Calculated properties

[PET-OMAD-S (machine-learned potential)] BeO in F-43m: cell volume per atom = 6.9 A^3/atom [measured: BeO (P63mc): volume = 6.90 Å³/atom (diffraction)]